Calculated properties

r2SCAN run on trigonal Mg₂Al₄C₄H in P3m1, trigonal, non-spin-polarized finished: theoretical band gap = 1.26 eV
HSE06 run on triclinic BaSi₇P₁₀ in P1, triclinic finished: theoretical band gap = 1.33 eV
HSE06 run on Na26ScNb7O32 in P1 finished: theoretical band gap = 4.26 eV
HSE06 run on monoclinic NaCdAlS₃ in Cc, monoclinic finished: theoretical band gap = 3.81 eV
HSE06 run on monoclinic Mg₂Zn₇Sn₂TeO₁₆ in C2, monoclinic finished: theoretical band gap = 3.32 eV
HSE06 run on triclinic AgBi₁₆Zr₁₅O₅₆ in P1, triclinic finished: theoretical band gap = 1.27 eV
HSE06 run on monoclinic Hg₃TeS₂ in Cc, monoclinic (remark: without spin-orbit coupling) finished: theoretical band gap = 0.12 eV
HSE06 run on LiAl5Sb4Te2 in C2 finished: theoretical band gap = 1.90 eV
HSE06 run on rhombohedral In₂GaAlN₄ in R3m, rhombohedral finished: theoretical band gap = 1.42 eV
DD-RSH-CAM with spin-orbit coupling run on rhombohedral Tl₃SrHgTa₃O₁₄ in R-3m, rhombohedral finished: theoretical band gap = 2.39 eV
r2SCAN run on rhombohedral Ti₂Ta₂Mo₃Si₂N₁₀ in R3m, rhombohedral finished: theoretical band gap = 0.00 eV
r2SCAN+rVV10 run on PbGaF7 in Imma finished: theoretical band gap = 3.78 eV
HSE06 run on cubic Li₃Pr₃W₂O₁₂ in Ia-3d, cubic (remark: 4f levels left out) finished: theoretical band gap = 4.75 eV
r2SCAN run on monoclinic Ir₂Al in P2/m, monoclinic finished: theoretical band gap = 0.00 eV
HSE06 run on Zn3N2 in Ia-3 finished: theoretical band gap = 0.92 eV [observed: Zn3N2 (cubic anti-bixbyite, Ia-3): optical gap 1.32 eV (film, optical transmittance and reflectance)]
r2SCAN run on cubic VCoAs in F-43m, cubic finished: theoretical band gap = 0.00 eV
HSE06 run on triclinic MgCuSn₂SiAs₅ in P1, triclinic finished: theoretical band gap = 0.84 eV
HSE06 run on rhombohedral MgCoTi₂O₆ in R3, rhombohedral finished: theoretical band gap = 4.05 eV
HSE06 run on monoclinic Mg₃Ta₄O₁₂F₂ in P2₁/c, monoclinic finished: theoretical band gap = 5.06 eV
r2SCAN run on CaPt2Sn in Cmcm finished: theoretical band gap = 0.00 eV
HSE06 run on tetragonal Zn₃GaS₄Cl in I-4, tetragonal finished: theoretical band gap = 3.15 eV
r2SCANh run on monoclinic Ta₂Te₂O₁₁ in C2/c, monoclinic finished: theoretical band gap = 2.94 eV
HSE06 run on Nb3Ge5As in C2 finished: theoretical band gap = 0.00 eV
HSE06 run on trigonal InGa₃Se₅ in P3m1, trigonal finished: theoretical band gap = 1.28 eV